Calculated properties

According to r²SCAN+D4, GaAlSb2 (Pmn2_1, orthorhombic) has a directional harmonic mean hole mass ⟨1/m_h*⟩⁻¹ of 0.141 m0, a G_VRH of 33.88 GPa, a Hill-averaged Young's modulus of 84.68 GPa, a ν_VRH of 0.250 and an empirically estimated Vickers hardness of 5.116 GPa. Experimentally, Al0.5Ga0.5Sb (alloy, F-43m) has a Knoop hardness of 3.29 GPa (polycrystal).
At the r2SCAN level, Mn2FeCo (Pmmm) (+0.5% biaxial strain in the (001) plane) shows a total magnetic moment per atom of 1.71 μB per atom.
According to Tersoff (force field), SiGe (P3m1, trigonal) (-0.75% (0001) biaxial strain) has a strain energy per atom of 1.519 meV/atom and a mean in-plane stress σ_∥ (positive = tensile) of -1.542 GPa.
According to PET-MAD-S 1.6+D3(BJ) (machine-learned potential), InGaTe2 (R3m, rhombohedral) has an elastic stiffness constant C44 of 9.85 GPa.
At the PBEsol level, Al2GaBAs4 (P-42m) (-1.2% biaxial strain in the (001) plane) shows an average electron effective mass of 0.23 m0.
At the PET-OMat-S (machine-learned potential) level, Ru2PtNi2Si10 (R3m) shows a G_VRH of 32.31 GPa, a Hill-averaged Young's modulus of 90.35 GPa, an elastic stiffness constant C11 of 186.8 GPa, an elastic stiffness constant C12 of 122.1 GPa, an elastic stiffness constant C13 of 126.9 GPa and an elastic stiffness constant C33 of 207.8 GPa.
According to SCAN, β-Si3N4 ((11-20) biaxial strain, ε_∥ = +2.25%, ε_⊥ = 0) has a directional harmonic mean hole mass ⟨1/m_h*⟩⁻¹ of 1.012 m0.
According to SevenNet-0 (machine-learned potential), Hf3CN2 (C2/m, monoclinic) (C2/m ordering, 44% unlike pairs) has an energy difference ΔE with respect to the C2/m arrangement having 50% dissimilar-atom pairs of -0.381 meV/atom.
According to PET-OMAD-S (machine-learned potential), Pt3Rh (Cmmm, orthorhombic) has an atomic volume of 14.6 Å³/atom.
At the Stillinger-Weber (force field) level, HgZnSSe (P3m1, trigonal) ((11-20) biaxial strain, ε_∥ = +1%, ε_⊥ = 0) shows a strain energy per atom of 2.307 meV/atom and a mean in-plane stress σ_∥ (positive = tensile) of 1.534 GPa.
At the r2SCAN level, ScAlP2 (P3m1, trigonal) shows an average electron effective mass of 0.91 m0.
At the GLLB-SC level, Ba2S3 (I4_1md, tetragonal) shows a directional harmonic mean hole mass ⟨1/m_h*⟩⁻¹ of 1.316 m0.
According to LDA, spinel MnTi2O4 has a total magnetic moment per atom of 0.57 μB per atom.
According to PBE+D3, LiCuBr2 (P-4m2, tetragonal) (+0.75% (001) biaxial strain) (remark: doubtful: it relaxed to a cell whose proportions differ from the given one's by over 8%) has an atomic volume of 21.9 Å³/atom.
At the PBEsol level, YInGa2O6 (P-3m1, trigonal) shows a directional harmonic mean hole mass ⟨1/m_h*⟩⁻¹ of 1.953 m0.
At the MEAM (force field) level, wurtzite SiC (initial structure: wurtzite) shows a bulk modulus of 229 GPa. In the lab, SiC (3C, F-43m) shows a bulk modulus of 227 GPa (Raman).
At the LDA level, PtPdNi2 (C2/m, monoclinic) shows a calculated bandgap energy of 0.00 eV.
According to PBE, TiTaNbC3 (I4mm, tetragonal) (+0.5% uniaxial strain parallel to [110]) has a mean density of states in a window of roughly ±0.2 eV centred on E_F of 0.334 states/eV per atom, a strain energy per atom of 0.467 meV/atom and a stress along the uniaxial loading direction (positive for tension) of 2.986 GPa.
According to PET-MAD-S 1.6+D3(BJ) (machine-learned potential), O1-NiO2 ((0001) biaxial strain, ε_∥ = +1%, ε_⊥ = 0) has a strain energy per atom of 2.830 meV/atom and a mean in-plane stress σ_∥ (positive = tensile) of 4.327 GPa.
According to PBE+D3(BJ), LiAlO2 (R-3m) has a calculated lowest direct band-gap energy E_dir of 4.026 eV.
According to PBE, AlB2-type VB2 (P6/mmm) has a formation energy of -0.75 eV atom⁻¹. As measured, VB2 (P6/mmm) has a formation enthalpy of -203.67 kJ/mol, or -0.70363 eV/atom (298 K).
At the PBE level, AlGaZnO4 (R3m, rhombohedral) (+1.5% uniaxial strain parallel to [11-20]) shows an average electron effective mass of 0.25 m0.
According to PBEsol, CuZnS2 (P3m1, trigonal) (+2% (0001) biaxial strain) has a softest optical mode frequency at q = 0 (negative if unstable) of 68.56 1/cm.
According to PBEsol, cubic WO3 (-1% (110) biaxial strain) has an atomic volume of 13.7 Å³/atom. As measured, unstrained WO3 (P21/c) has a volume of 13.24 Å³/atom (diffraction).
At the r2SCAN level, CdHg5Se6 (P1, triclinic) shows a mass density of 8.060 g cm⁻³, a mean nearest-neighbour distance of 2.527 angstrom, a lattice parameter a of 4.314 angstrom, a b-axis length of 7.664 angstrom, a length of lattice vector c of 10.62 angstrom and an avg. NN distance at the Se site (4 neighbors) of 2.854 angstrom.
At the PET-OMat-S (machine-learned potential) level, AuO2 (Fd-3m, cubic) shows a softest optical mode frequency at q = 0 (negative if unstable) of -335.5 1/cm.
According to r2SCAN, AgAsO3 (C2/c, monoclinic) (+5.4% shear, axes [100] and [010]) (remark: doubtful: it includes the strain energy of another functional's geometry) has a strain energy per atom of 0.770 meV/atom.
According to SevenNet-l3i5 (machine-learned potential), ScAlN2 (P4/mmm, tetragonal) (+2.4% (100) biaxial strain) has an atomic volume of 10.6 Å³/atom.
At the r2SCAN level, ZnAl2O4 spinel (Fd-3m, cubic) (-1.2% (001) biaxial strain) (remark: doubtful) shows a directional harmonic mean hole mass ⟨1/m_h*⟩⁻¹ of 0.949 m0.
According to PET-OMat-S (machine-learned potential), TaNbC2 (P-6m2, hexagonal) (at 5 GPa, starting from the P-6m2 structure) has an atomic volume of 13.0 Å³/atom.
At the r2SCAN level, Ti3IrSi4 (Pm, monoclinic) ((001) biaxial strain, ε_∥ = +1.6%, ε_⊥ = 0) shows a mean density of states in a window of roughly ±0.2 eV centred on E_F of 0.488 states/eV per atom, a strain energy per atom of 8.471 meV/atom and a mean in-plane stress σ_∥ (positive = tensile) of 6.037 GPa.
According to PBEsol, KLaHfTiO6 (Pmm2, orthorhombic) has an atomic volume of 12.8 Å³/atom.